Formula; Space group; Case; Method; Remark; Result; lab value
K4CdP2; R-3m; +2% uniaxial strain along [0001]; LDA; -; "energy relative to the unstrained cell 1.697 meV/atom; uniaxial stress, positive in tension 0.851 GPa"; -
HgSnN₂; R3m; -; PET-MAD-S 1.6 (machine-learned potential); -; lowest optical phonon at the zone centre (negative if imaginary) 48.43 cm⁻¹; -
TiNb4C2N3; R-3m; -; PBE; -; volume 10.8 Å³/atom; -
NaS₂; P6₃/mmc; -; vdW-DF-C09; -; density of states within about 0.2 eV of the Fermi level 0.779 states/eV per atom; -
Li₅HfP₃; C2/c; ε_biax = -2.4% in the (001) plane; PBE; -; computed smallest direct gap 1.219 eV; -
rutile-type SiO₂; -; -; MACE-MPA-0 (machine-learned potential); -; energy relative to the I-4m2 structure 178.0 meV/atom; -
CdMnTe₂; P4̄m2; -; MACE-MPA-0 (machine-learned potential); -; volume 34.8 Å³/atom; -
BaSrSn₂S₆; Imm2; -; r2SCAN; doubtful: the gap is so narrow that the bands may be inverted; electron effective mass 0.58 m_e; -
Al₅PAs₂Sb₂; Cm; +2.4% axial strain in the [001] direction; PBE; -; "lattice constant a 13.79 Å; lattice constant b 4.140 Å; lattice constant c 10.43 Å; density 3.608 g/cm³; mean distance to the nearest neighbour 2.501 Å; shortest distance from Sb to its first shell of neighbours 2.648 Å"; -
face-centered cubic Au; -; P = 16 GPa; r2SCAN; -; computed band gap 0.00 eV; Au (Fm-3m) at ambient pressure: band gap = 0 eV (a metal, no gap)
In₄ScAlN₆; P3m1; P = 20 GPa; PBEsol; without LO-TO splitting; highest zone-center phonon 835 cm-1; -
Co₂OTe; P3m1; -; PBEsol; -; "lattice constant a 3.419 Å; lattice constant c 5.797 Å; density 7.399 g/cm³; mean distance to the nearest neighbour 2.007 Å; shortest distance from O to its first shell of neighbours 1.826 Å; longest distance from O to its first shell of neighbours 1.974 Å"; -
K₅Cr₈O₁₆; P1̄; -; PBE+U; -; volume 13.7 Å³/atom; -
Na₃NbO₈; I4̄2m; -; r2SCAN+D3(BJ); doubtful: it includes the strain energy of another functional's geometry; formation energy -1.48 eV/atom; -
TaS₂; -; freestanding sheet, +1% in-plane biaxial strain; PBEsol+SOC; -; "density of states within about 0.2 eV of the Fermi level 0.709 states/eV per atom; energy relative to the unstrained cell 2.878 meV/atom; mean in-plane stress, positive in tension 1.571 N/m"; -
rock-salt BaSe; -; -; PBEsol; -; bulk modulus 40 GPa; bulk modulus = 41.5 GPa
cubic RbPbI3; Pm-3m; -; r2SCAN; -; electron effective mass 0.18 m_e; -
Tl₂Ga₂SbBi₃; Pm; -3.6% equibiaxial strain in (001), other strain components zero; PET-OMat-S (machine-learned potential); -; "energy relative to the unstrained cell 15.35 meV/atom; mean in-plane stress, positive in tension -2.427 GPa"; -
AlN; -; freestanding sheet; r2SCAN+rVV10; -; lowest optical phonon at the zone centre (negative if imaginary) 440.0 cm⁻¹; -
Nb₃Te₄; P6₃/m; -; PBEsol; -; formation energy -0.50 eV/atom; -
TaCo₂; Fd3̄m; ε_biax = +1% in the (111) plane; EAM (force field); -; "energy relative to the unstrained cell 2.469 meV/atom; mean in-plane stress, positive in tension 2.989 GPa"; -
GeSnO4; Cmmm; -; PET-OMat-S (machine-learned potential); -; volume 11.2 Å³/atom; -
YTaO₄; P4̄m2; -; SCAN; -; computed smallest direct gap 3.247 eV; YTaO4 (C2/c): band gap = 5.0 eV (transmittance)
cubic perovskite SrHfO₃; -; -; PET-MAD-S 1.6+D3(BJ) (machine-learned potential); -; volume 13.8 Å³/atom; -
CoNi₆Al; P4/mmm; -; PBE; -; "density 8.160 g/cm³; mean distance to the nearest neighbour 2.480 Å; lattice constant a 5.004 Å; lattice constant c 3.561 Å; mean distance from the Co site to its 12 nearest neighbours 2.494 Å"; -
Sr3Ti2SnO9; P4/mmm; -; PBEsol; -; volume 12.3 Å³/atom; -
In₂GaAlO₆; Cm; ε_biax = +1% in the (001) plane; r2SCAN; -; "longest distance from In to its first shell of neighbours 2.307 Å; strain normal to the (001) plane -0.854 %"; -
MgTe; P6₃/mmc; P = 6 GPa; LDA; -; change in volume -10.81 %; -
hexagonal InGaO₃; -; -; PET-MAD-S 1.6+D3(BJ) (machine-learned potential); without LO-TO splitting; highest zone-center phonon 681 cm-1; -
InScO₃; P3m1; ε_biax = +1.2% in the (112̄0) plane; PBEsol; -; electron effective mass 0.34 m_e; -
VB; Fm3̄m; -; PBE; -; formation energy -0.43 eV/atom; VB (Cmcm): formation enthalpy = -138.49 kJ/mol (298 K)
CuIn₂GeO₆; P6̄m2; -; LDA; -; magnetic moment 0.00 μB/atom; -